Task: estimate the Stillinger-Weber (force field) result for Hg8S6SeTe (space group R3m) (remark: without LO-TO splitting).
Answer: maximum zone-center phonon frequency (no LO-TO splitting) 344 cm⁻¹

Q: What does PBEsol give for MgCd3Te4 (space group R3m) (remark: without LO-TO splitting)?
A: The maximum zone-center phonon frequency (no LO-TO splitting) is 259 cm⁻¹.

Task: estimate the PET-OMat-S (machine-learned potential) result for InAlS3 (space group R3c) (remark: without LO-TO splitting).
Answer: maximum zone-center phonon frequency (no LO-TO splitting) 348 cm⁻¹

Task: estimate the SevenNet-0 (machine-learned potential) result for InAl3AsSb3 (space group Cm) (+1% biaxial strain in the (001) plane) (remark: without LO-TO splitting).
Answer: maximum zone-center phonon frequency (no LO-TO splitting) 291 cm⁻¹

Task: estimate the HSE06 result for Ru3Al2Si (space group Cmmm) (remark: without LO-TO splitting).
Answer: maximum zone-center phonon frequency (no LO-TO splitting) 362 cm⁻¹

Q: What does MACE-MPA-0 (machine-learned potential) give for ordered Cs0.5Rb0.5HgBi (space group P4mm) (remark: without LO-TO splitting)?
A: The maximum zone-center phonon frequency (no LO-TO splitting) is 73 cm⁻¹.

Task: estimate the r2SCAN result for ordered KCl0.5Br0.5 (space group R-3m) (remark: without LO-TO splitting).
Answer: maximum zone-center phonon frequency (no LO-TO splitting) 151 cm⁻¹

Task: estimate the SOGGA result for L12 TiCo3 (space group Pm-3m) (remark: without LO-TO splitting).
Answer: maximum zone-center phonon frequency (no LO-TO splitting) 305 cm⁻¹

Task: estimate the MACE-MPA-0 (machine-learned potential) result for ordered BaSi0.5Ge0.5O3 (space group Fm-3m) (remark: without LO-TO splitting).
Answer: maximum zone-center phonon frequency (no LO-TO splitting) 611 cm⁻¹

Task: estimate the r2SCAN+D3(BJ) result for GaTe (space group R-3m) (remark: without LO-TO splitting).
Answer: maximum zone-center phonon frequency (no LO-TO splitting) 290 cm⁻¹
In experiments on GaTe (monoclinic layered, C2/m), the highest zone-centre phonon is 283 cm⁻¹ (single crystal, 300 K, micro-Raman).

Q: What does r2SCAN give for Ag10InSn (space group C2/m) (ε_biax = -1.5% in the (001) plane) (remark: without LO-TO splitting)?
A: The maximum zone-center phonon frequency (no LO-TO splitting) is 161 cm⁻¹.

Task: estimate the PET-MAD-S 1.6 (machine-learned potential) result for Zr4Hf4SiGe3 (space group I4mm) (remark: without LO-TO splitting).
Answer: maximum zone-center phonon frequency (no LO-TO splitting) 308 cm⁻¹

Q: What does PET-OMAD-S+D3(BJ) (machine-learned potential) give for CuCN (space group P6mm) (remark: doubtful: it relaxed to a cell whose proportions differ from the given one's by over 8%; without LO-TO splitting)?
A: The maximum zone-center phonon frequency (no LO-TO splitting) is 2232 cm⁻¹.

Task: estimate the r2SCAN result for Ni6BiSb (space group Cmmm) (remark: without LO-TO splitting).
Answer: maximum zone-center phonon frequency (no LO-TO splitting) 247 cm⁻¹

Task: estimate the HSE06 result for BeMg4S4Te (space group R3m) (remark: without LO-TO splitting).
Answer: maximum zone-center phonon frequency (no LO-TO splitting) 609 cm⁻¹

Q: What does HSE06 give for ZrPt6Si4 (space group P-6m2) (remark: without LO-TO splitting)?
A: The maximum zone-center phonon frequency (no LO-TO splitting) is 457 cm⁻¹.